NH4TlCl4 (I41/a): theory against experiment

Volume: lab: 19.23 Å³/atom (diffraction) | calculated: r²SCAN+rVV10 18.49 Å³/atom